We ran PET-OMat-S (machine-learned potential) on PuRh3 (space group Pm-3m, No. 221) (+3.6% (111) biaxial strain) and found that its volume is 17.1 Å³/atom. Measurements on unstrained PuRh3 (Pm-3m) find a volume of 16.51 Å³/atom (diffraction).
When Sr3WO6 (space group Fm-3m) (at 3 GPa) is calculated with PET-MAD-S 1.6 (machine-learned potential), the volume is 14.9 Å³/atom.